DFT results

We ran PBEsol on GaAlSe₃ (R3̄c, no. 167) and found that its formation energy is -0.52 eV per atom. When Ti3Co3GeSi2 (P-6) is calculated with PET-OMat-S (machine-learned potential), the lowest optical phonon at the zone centre (negative if imaginary) is 65.97 cm⁻¹. When LaAg₂ (Imma, no. 74) is calculated with r2SCAN, the density of states within about 0.2 eV of the Fermi level is 0.780 states/eV per atom. We ran PBEsol on Sc₅AlN₆ (P2/m, no. 10) and found that its volume is 10.7 Å³ per atom. As measured, unstrained AlOCl (Pmmn) has a volume of 16.71 Å³/atom (diffraction). When AlOCl (Pmmn, no. 59) (+1% uniaxial strain parallel to [100]) is calculated with PBE+D3, the volume is 15.2 Å³ per atom. We ran SevenNet-0 (machine-learned potential) on PbSi₇C₈ (P3m1, no. 156) and found that its formation energy is 0.05 eV per atom. We ran PET-OMat-S (machine-learned potential) on Co₂AgAl₂ (R3̄m, no. 166) and found that its volume is 13.9 Å³ per atom. We ran r2SCAN+rVV10 on SiC (P3m1, no. 156) and found that its density of states within about 0.2 eV of the Fermi level is 0.233 states/eV per atom. We ran PBE on ordered Hf₀.₅Zr₀.₅C (R3̄m, no. 166) (under 5 GPa) and found that its change in volume is -2.058 %. We ran HSEsol on Cs₂AgLaCl₆ (Fm3̄m, no. 225) and found that its theoretical band gap is 5.07 eV. When CaFeF₄ (I4/mcm, no. 140) ((001) plane strained biaxially by +2.4%) is calculated with PBEsol, the volume is 12.9 Å³ per atom. We ran PBEsol on InGaAlSb3 (P3m1) and found that its density is 5.177 g/cm³, its mean distance to the nearest neighbour is 2.683 Å, its lattice constant a is 4.436 Å, its lattice constant c is 10.86 Å and its mean distance from the Sb site to its 4 nearest neighbours is 2.717 Å. When ordered Mg₀.₅Zn₀.₅HfO₃ (R3, no. 146) is calculated with PBE, the volume is 11.8 Å³ per atom. When CoAgCu (P3m1, no. 156) ((0001) plane strained biaxially by -3%) is calculated with PBEsol (remark: doubtful), the strain normal to the (0001) plane is 2.268 %. We ran PBEsol on Ru₃Mo₂NiCu₂ (C222, no. 21) and found that its theoretical band gap is 0.00 eV. We ran HSE06@PBE on ordered ZnS₀.₅Se₀.₅ (P3m1, no. 156) ((0001) plane strained biaxially by +2.25%) and found that its theoretical smallest direct gap is 2.504 eV. When LiCaSn (P6₃/mmc, no. 194) is calculated with PBE+rVV10L (remark: doubtful), the density of states within about 0.2 eV of the Fermi level is 0.564 states/eV per atom. As measured, unstrained BiBr3 (P21/c) has a density of 5720 kg/m³ (298 K). When BiBr3 (P6322) (-4.5% biaxial strain in the (0001) plane) is calculated with r2SCAN+D3(BJ), the lattice constant a is 6.617 Å, the lattice constant c is 6.794 Å, the density is 5.783 g/cm³, the mean distance to the nearest neighbour is 2.849 Å, the shortest distance from Bi to its first shell of neighbours is 2.849 Å and the longest distance from Bi to its first shell of neighbours is 2.849 Å. When ordered W₀.₅Mo₀.₅Co₃ (P6̄m2, no. 187) is calculated with r2SCAN+rVV10 (remark: doubtful: it includes the strain energy of another functional's geometry), the formation energy is 0.10 eV per atom. We ran MACE-MPA-0 (machine-learned potential) on Cr₃InN (Pm3̄m, no. 221) and found that its volume is 12.1 Å³ per atom. As measured, unstrained TiO2 (phase not stated) has a band gap of 3.3 eV. We ran GW (G₀W₀@PBE) on TiO₂ (P4₂/nmc, no. 137) (at the lattice parameters of ZrO₂) and found that its theoretical band gap is 2.77 eV. We ran SevenNet-l3i5 (machine-learned potential) on In₄SbN₃ (P4̄3m, no. 215) and found that its shear modulus (Hill average) is 23.62 GPa, its Young's modulus (Hill average) is 65.13 GPa, its elastic constant C11 is 113.2 GPa, its elastic constant C12 is 77.69 GPa, its elastic constant C44 is 28.59 GPa and its Poisson's ratio (Hill average) is 0.379. Measurements on unstrained LuAu (Pm-3m) find a volume of 21.35 Å³/atom (diffraction). We ran SCAN on B2 LuAu (Pm-3m) (-2% biaxial strain in the (111) plane) and found that its volume is 20.4 Å³ per atom. We ran GFN1-xTB (tight binding) on ZrWS₂Se₂ (Pm, no. 6) (remark: doubtful: it relaxed to a cell whose proportions differ from the given one's by over 8%) and found that its volume is 20.2 Å³ per atom.